Calculated properties

HSE predicts that the lithium indium oxide Li3InO3 in R-3c has a computed minimum direct energy gap of 3.25 eV and a computed band gap with SOC of 3.25 eV.

HSE06+D3 gives Zn4Ga7O4N7HF in Pmn2_1 a computed minimum direct energy gap of 2.46 eV, a computed band gap with SOC of 2.46 eV, a mass density of 5.79 g/cm3 and an energy relative to the most stable decomposition products of 21 meV atom⁻¹.

In the lab, Lu3Al5O12 (Ia-3d) shows an optical gap of 7.5 eV (garnet, Ce3+-activated phosphor host). HSE predicts that the lutetium aluminum oxide Lu3Al5O12 in Ia-3d has a computed minimum direct energy gap of 6.63 eV.

Experimentally, LaOBr (P4/nmm) has a band gap of 5.35 eV (powder, diffuse reflectance). HSE predicts that LaOBr in P4/nmm has a computed minimum direct energy gap of 5.30 eV.

HSE predicts that RbCuHfSeS2 in Cmcm has a computed minimum direct energy gap of 1.33 eV.

HSE predicts that the praseodymium protactinium oxide PrPaO4 in R-3m (remark: 4f levels left out) has a computed minimum direct energy gap of 5.14 eV.

HSE predicts that Zn9Se8Cl2 in P-4m2 has a computed minimum direct energy gap of 2.64 eV.

r²SCANh predicts that AgBiNiTeO6 in Pc has a computed minimum direct energy gap of 3.07 eV, a mass density of 8.25 g/cm3 and an energy relative to the most stable decomposition products of 67 meV atom⁻¹.

HSE gives the cesium aluminum telluride CsAlTe2 in C2/c a computed minimum direct energy gap of 2.87 eV and a computed band gap with SOC of 2.79 eV.

B3LYP gives the strontium calcium zirconium oxide SrCaZr2O6 in R-3 a computed minimum direct energy gap of 6.76 eV, a mass density of 4.61 g/cm3 and an energy relative to the most stable decomposition products of 25 meV atom⁻¹.

HSE gives Ge11Si6 in R-3m a computed minimum direct energy gap of 1.65 eV, a computed band gap with SOC of 1.65 eV, a mass density of 3.77 g/cm3 and an energy relative to the most stable decomposition products of 52 meV atom⁻¹.

HSE gives the zinc beryllium telluride ZnBeTe2 in Pna2_1 a computed minimum direct energy gap of 2.78 eV.

HSE gives BaZn3O4 in P3121 a computed minimum direct energy gap of 3.10 eV and a computed band gap with SOC of 3.09 eV.

HSE gives Li12Ge2S5 in R-3m a computed minimum direct energy gap of 1.73 eV and a computed band gap with SOC of 1.42 eV.

HSEsol gives Cu2BeSiTeSe3 in Pc a computed minimum direct energy gap of 2.47 eV, a mass density of 5.34 g/cm3 and an energy relative to the most stable decomposition products of 21 meV atom⁻¹.

r²SCAN gives RbKCu2Te2 in P-3m1 a computed minimum direct energy gap of 1.00 eV.

r²SCAN predicts that CsK6Lu7Hf5O24 in P-1 has a computed minimum direct energy gap of 4.61 eV.

r²SCANh gives KNaGe2O5 in P21/c a computed minimum direct energy gap of 4.71 eV, a computed band gap with SOC of 4.71 eV and a mass density of 3.37 g/cm3.

HSE predicts that CsNb3O8 in C2/m has a computed minimum direct energy gap of 4.22 eV, a computed band gap with SOC of 4.03 eV, a mass density of 4.57 g/cm3 and an energy relative to the most stable decomposition products of 19 meV atom⁻¹.

HSE gives the calcium iron nitride Ca9Fe2N8 in C2/m a computed minimum direct energy gap of 0.37 eV.

HSE predicts that NaNbSeS in P6_3mc has a computed minimum direct energy gap of 1.70 eV and a computed band gap with SOC of 1.04 eV.

HSE predicts that the scandium vanadium oxide ScVO3 in R-3 has a computed minimum direct energy gap of 2.97 eV, a mass density of 4.40 g/cm3 and an energy relative to the most stable decomposition products of 48 meV atom⁻¹.

HSE gives CaHgMo2O8 in P21/c a computed minimum direct energy gap of 4.23 eV and a computed band gap with SOC of 4.03 eV.

HSE gives the yttrium scandium sulfide YScS3 in Pnma a computed minimum direct energy gap of 2.93 eV and a computed band gap with SOC of 2.71 eV.